First-principles data

GGA-PBE predicts that Ni2Cu3 (C2/m) (+1.5% biaxial strain parallel to (100), zero out-of-plane strain) has a calculated energy gap of 0.00 eV. As measured, MgCu2 (Fd-3m) has a volume of 14.42 Å³/atom (diffraction). GGA-PBEsol predicts that MgCu2 (P6/mmm) has an average volume per atom of 14.0 Å3/atom. GGA-PBEsol gives Ag4In (P-6m2) (+3.6% equibiaxial strain in (0001)) an electronic density of states near the Fermi level (within about 0.2 eV) of 0.265 states/eV per atom, an energy difference ΔE with respect to the unstrained lattice of 18.99 meV/atom and an average in-plane stress (tensile positive) of 4.367 GPa. GGA-PBEsol predicts that ZrPtGe (F-43m) has an electron band mass of 1.11 m_0. r²SCAN+rVV10 predicts that SrSnBr4 (P4/nmm) (at p = 2 GPa) has an average volume per atom of 28.8 Å3/atom. When Cr2O3 (corundum, R-3c) is measured, the smallest direct gap is 3.2 eV (film, 300 K, UV-Vis-IR absorption). When unstrained Cr2O3 (corundum, R-3c) is measured, the ordered moment is 2.8 μB (for Cr, neutron diffraction). HSE predicts that Cr2O3 (R-3c) (+2% biaxial strain in the (10-10) plane) has a calculated smallest valence-to-conduction band gap at the same k-point of 4.532 eV and a highest spin moment of any atom of 2.848 μ_B. In the lab, Ga (Cmcm) shows a volume of 18.68 Å³/atom (257 K, diffraction). PET-OMat-S (machine-learned potential) predicts that Ga (I-43d) has an average volume per atom of 19.0 Å3/atom. As measured, unstrained BaNi2P2 (I4/mmm) has a = 3.947, c = 11.82 Å. GGA-PBE predicts that BaNi2P2 (I4/mmm) (+1% equibiaxial strain in (001)) has a lattice parameter a of 3.993 Å, a c-axis length of 11.83 Å, a density of 5.573 g/cc, a nearest-neighbor distance averaged over all atoms of 2.489 Å, a shortest bond length from Ba to its first coordination sphere of 3.403 Å and a maximum first-shell Ba–neighbour separation r_max of 4.017 Å. PET-OMat-S (machine-learned potential) gives NbP (P6_3/mmc) (initially NiAs-type) a G_Hill of 103.4 GPa, a VRH-averaged elastic modulus E of 258.7 GPa, a relative energy E_rel (reference: I41md structure) of 79.91 meV/atom, a Poisson's ratio (Voigt–Reuss–Hill average) of 0.251, a polycrystalline longitudinal sound velocity of 6.980 km/s and a S-wave velocity of the polycrystalline material of 4.023 km/s. Experimentally, PtCu (hongshiite, R-3m) at ambient pressure has a density of 15.75 g/cm³. GGA-PBEsol gives PtCu (P4/mmm) (at p = 3 GPa) a lattice parameter a of 2.720 Å, a c-axis length of 3.544 Å, a density of 16.38 g/cc, a nearest-neighbor distance averaged over all atoms of 2.615 Å, a shortest bond length from Pt to its first coordination sphere of 2.615 Å and a maximum first-shell Pt–neighbour separation r_max of 2.720 Å. MACE-MPA-0 (machine-learned potential) gives ordered Sn0.4Si0.1Ge0.5 (Imm2) (remark: without LO-TO splitting) a highest-frequency Γ mode without LO–TO splitting of 308 cm-1. GGA-PBEsol predicts that Y2InGa3N6 (P31m) has an average volume per atom of 14.2 Å3/atom. GGA-PBE predicts that ordered Nb0.5Ta0.5Si (P4/mmm) has a density of 8.021 g/cc, a nearest-neighbor distance averaged over all atoms of 2.574 Å, a lattice parameter a of 3.640 Å, a c-axis length of 5.155 Å and a mean distance d_avg of the 6 nearest atoms from the Si site of 2.575 Å. GGA-PBE predicts that BaSrTi2O6 (P4/mmm) (+1.6% uniaxial strain along [001], other dimensions held) has an energy difference ΔE with respect to the unstrained lattice of 2.670 meV/atom and a uniaxial stress (tension positive) of 4.282 GPa. PET-OMAD-S (machine-learned potential) gives AgIn3As2Se2 (P-4m2) a bulk modulus B of 52 GPa. GGA-PBEsol predicts that ordered PbS0.5Se0.5 (R-3m) (+1% equibiaxial strain in (0001)) has a lattice parameter a of 4.287 Å, a c-axis length of 20.56 Å, a density of 8.000 g/cc, a nearest-neighbor distance averaged over all atoms of 2.991 Å, a shortest bond length from S to its first coordination sphere of 2.972 Å and a maximum first-shell S–neighbour separation r_max of 2.972 Å. r²SCAN predicts that FeCoNi2 (Fm-3m) has a net spin moment of 1.57 Bohr magnetons per atom. GGA-PBEsol predicts that GeSi5 (P3m1) (at p = 3 GPa) has a min. optical phonon freq. at Γ (imag. as negative) of 77.18 cm-1. GGA-PBEsol predicts that TiNbN2 (P4/mmm) (+1.6% strain along [001], no Poisson relaxation) has an energy difference ΔE with respect to the unstrained lattice of 4.772 meV/atom and a uniaxial stress (tension positive) of 9.930 GPa. GGA-PBE predicts that Bi2MnFeO6 (P4/mmm) has an electronic density of states near the Fermi level (within about 0.2 eV) of 0.375 states/eV per atom, a spin polarisation near the Fermi level of -42.31 % and a highest spin moment of any atom of 3.248 μ_B. mBJ predicts that CaAl2HfO6 (P4/mmm) (at p = 6 GPa) has a calculated energy gap of 3.51 eV. PET-OMat-S (machine-learned potential) gives MgSnN2 (Ima2) (remark: without LO-TO splitting) a highest-frequency Γ mode without LO–TO splitting of 748 cm-1. PET-OMat-S (machine-learned potential) predicts that Mn2PBr (P3m1) (remark: not the ground state; doubtful: it relaxed to a cell whose proportions differ from the given one's by over 8%) has an average volume per atom of 24.2 Å3/atom. MACE-MPA-0 (machine-learned potential) gives CuBiOTe (P4/nmm) (+1% biaxial strain in the (001) plane) an energy difference ΔE with respect to the unstrained lattice of 1.344 meV/atom and an average in-plane stress (tensile positive) of 1.044 GPa. MACE-MPA-0 (machine-learned potential) gives Sr2RuPbO6 (I4/m) (remark: without LO-TO splitting) a highest-frequency Γ mode without LO–TO splitting of 470 cm-1. PET-OMat-S (machine-learned potential) gives InBAsSb (Pmm2) (remark: doubtful: it relaxed to a cell whose proportions differ from the given one's by over 8%) a G_Hill of 14.41 GPa and a VRH-averaged elastic modulus E of 39.99 GPa. SCAN gives beta-brass (CuZn) (remark: doubtful: it includes the strain energy of another functional's geometry) a ΔE relative to the CuPt-type structure of -39.94 meV/atom. RPBE predicts that TiVC (P3m1) has an electronic density of states near the Fermi level (within about 0.2 eV) of 1.100 states/eV per atom and a mean magnitude of the group velocity on the Fermi surface of 2.163 10⁵ m/s. GGA-PBEsol predicts that MnCoNi6 (R-3m) (at p = 8 GPa) has a lattice parameter a of 3.882 Å, a c-axis length of 19.00 Å, a density of 9.364 g/cc, a nearest-neighbor distance averaged over all atoms of 2.364 Å, a shortest bond length from Mn to its first coordination sphere of 2.380 Å and a maximum first-shell Mn–neighbour separation r_max of 2.381 Å. r²SCAN predicts that TaRuCN (P-6) has an average volume per atom of 11.2 Å3/atom. In the lab, RbI (Fm-3m) shows a highest zone-centre phonon of 76 cm⁻¹ (film, far-infrared transmission). PET-MAD-S 1.6+D3(BJ) (machine-learned potential) predicts that CsCl-type RbI (+1% equibiaxial strain in (001)) (remark: without LO-TO splitting) has a highest-frequency Γ mode without LO–TO splitting of 67 cm-1. rVV10 gives GeS (F-43m) an energy relative to the rock-salt phase of 267.7 meV/atom.